NiY₅Se₄ [I4/m] by hybrid DFT (HSE06) -> cell volume per atom 24 A^3/atom
PbGeBr4 [C2] by rVV10 -> cell volume per atom 33 A^3/atom
Au2TeBr6 [R-3] by MACE-MPA-0+D3(BJ) (machine-learned potential) -> cell volume per atom 30 A^3/atom
LiSbF₆ [Fm3̄m] by DFT (r2SCAN) -> cell volume per atom 15 A^3/atom
FeSi5 [I4/mcm] by r²SCAN+rVV10 -> cell volume per atom 13 A^3/atom
Cr2N [P42/mnm] by mBEEF -> cell volume per atom 10 A^3/atom; vs measured: Cr2N (P-31m): volume = 9.97 Å³/atom (diffraction)
Pt₄Sr₃BaTe₄ [C2/m], uniaxial strain ε = -0.5% along [010] by hybrid DFT (HSE06) -> cell volume per atom 27 A^3/atom
Mo₄TaTi [F4̄3m] by SOGGA -> cell volume per atom 16 A^3/atom
AgLiSc₂S₄ [Ima2] by DFT (PBEsol) -> cell volume per atom 18 A^3/atom
Al₄Co₄TaTi₃ [Pmm2], -0.5% biaxial strain parallel to (001) by DFT (r2SCAN) -> cell volume per atom 14 A^3/atom
PtPd₂Sc₃Li₃Si₃ [Imm2] by DFT (PBEsol) -> cell volume per atom 14 A^3/atom
Ti₄O₅ [I4/m] by DFT (PBEsol) -> cell volume per atom 10 A^3/atom
AuAgIn2 [P3m1], at 4 GPa by DFT (r2SCAN) -> cell volume per atom 20 A^3/atom
FeMnGe [Pmmn], at 6 gigapascals by MACE-MPA-0 (machine-learned potential) -> cell volume per atom 13 A^3/atom
Hg₂PdNi [P4/mmm] by DFT (PBEsol) -> cell volume per atom 16 A^3/atom
Li2HgSnS2Te2 [Ama2] by PET-OMAD-S+D3(BJ) (machine-learned potential) -> cell volume per atom 25 A^3/atom
orthorhombic SnSe [Pnma] by DFT (LDA) -> cell volume per atom 26 A^3/atom; vs measured: SnSe (Fm-3m): volume = 27.27 Å³/atom (diffraction)
InAlPBi [P3m1] by DFT (PBEsol) -> cell volume per atom 28 A^3/atom
ZrTiS₂Se₂ [C2/m] by r²SCAN+D3(BJ) -> cell volume per atom 23 A^3/atom
Hg₅Zn₃S₈ [Pm] by DFT (r2SCAN) -> cell volume per atom 23 A^3/atom
Sn₃Pb₄S₇ [R3m] by SevenNet-0 (machine-learned potential) -> cell volume per atom 26 A^3/atom
SrAl2O4 [P21] by TPSS -> cell volume per atom 14 A^3/atom; vs measured: volume = 13.71 Å³/atom (diffraction)
C₁₀H₆Cl₂N₂O₄ [P1̄] by r²SCAN+D4 -> cell volume per atom 12 A^3/atom; vs measured: volume = 12.18 Å³/atom (230 K, diffraction)
FeSi-type CoSi by DFT (r2SCAN) -> cell volume per atom 11 A^3/atom